DFT results

r²SCAN+rVV10 gives a (151)-oriented surface of CuHf2Si4 in Cmcm a surface energy γ of 2.10 J m-2.
r²SCAN predicts that Cd6La in I4/mmm (spin polarization neglected) has a formation energy from the elements of -0.22 eV per atom.
r²SCAN gives Sn2Zn2Sb3P in C2 an a-axis lattice thermal conductivity at 300 K (r2SCAN, phonon BTE) of 9.98 W/m·K, a b-axis lattice thermal conductivity at 300 K from the Boltzmann transport equation with r2SCAN of 10.76 W/m·K, a lattice thermal conductivity along [001] at 300 K obtained by solving the BTE with r2SCAN force constants of 10.40 W/m·K, a mean free path above which phonons carry half of the heat at 300 K (Boltzmann transport, r²SCAN) of 176.0 nm, a r2SCAN-BTE orientationally averaged lattice thermal conductivity at 300 K in the isotopically pure limit of 10.71 W/m·K and a four-phonon scattering fraction for heat-carrying modes at 300 K from the Boltzmann transport equation with r2SCAN of 11.7 %.
r²SCAN+U+rVV10 gives delafossite RhCuO2 an elastic shear modulus of 45 GPa and a Young's modulus of 124 GPa.
r²SCAN predicts that InNiF6 in P-1 has a ρ of 4.86 g/cm^3, a formation energy ΔE_cp relative to the most competing phases of 32 meV atom⁻¹ and a cohesive energy of 3.86 eV per atom.
r²SCAN gives a (10-2)-oriented surface of Sc6AsS3 in P21/m a surface energy γ of 1.08 J m-2.
r²SCAN's bands fitted to HSE06's (with spin-orbit coupling) predicts that Be2SnGeSb4 in I-4 has a HSE06+SOC band gap of the bands used of 0.37 eV.
r²SCAN predicts that AlLu3O6 in R-3 has a V/N of 12.4 A^3/atom.
r²SCAN, from the optical spectrum gives D024 Pd3Ti a conduction-electron plasma energy of 2.36 eV.
HSE06 gives zinc monoarsenide (ZnAs) in Pbca (temperature: 300) a largest principal value of the lattice thermal conductivity tensor at 300 K (HSE06, phonon BTE) of 3.45 W/m·K, a Tr(κ_L)/3 of the isotope-pure crystal at 300 K from the phonon Boltzmann equation with HSE06 of 3.21 W/m·K, a proportion of heat-carrying phonon scattering due to 4-phonon interactions at 300 K (Peierls-Boltzmann equation, HSE06 hybrid functional) of 9.2 %, a HSE06 BTE mean free path Λ_50 at 50% thermal conductivity accumulation at 300 K of 82.4 nm, a 300 K lattice thermal conductivity (LTC) along a from the Peierls–Boltzmann equation using HSE06 of 2.86 W/m·K and a κ_lat along the b axis at 300 K from the phonon Boltzmann equation in HSE06 of 3.28 W/m·K. Experimentally, it has a thermal conductivity of 2 W/(m K) (295 K, total conductivity measured at 2-400 K).
r²SCAN gives Sn2TiO6 in P-421m a K_0 of 212 GPa.
r²SCAN+rVV10 predicts that Pb2SnO4 in P42/mbc (remark: without LO-TO splitting) has a top zone-centre optical mode of 620 cm^-1.